Calculated properties

compound	space group	system	functional	volume [Å³ per atom]	measured
orthorhombic Ta4Ti2ZrHfGe4	Amm2, #38	P = 16 GPa	PET-OMat-S (machine-learned potential)	16.4	-
tetragonal AlAsO4	I4_1md, #109	-	DFT (r2SCAN)	9.0	AlAsO4 (P3121): volume = 13.61 Å³/atom (173 K, diffraction)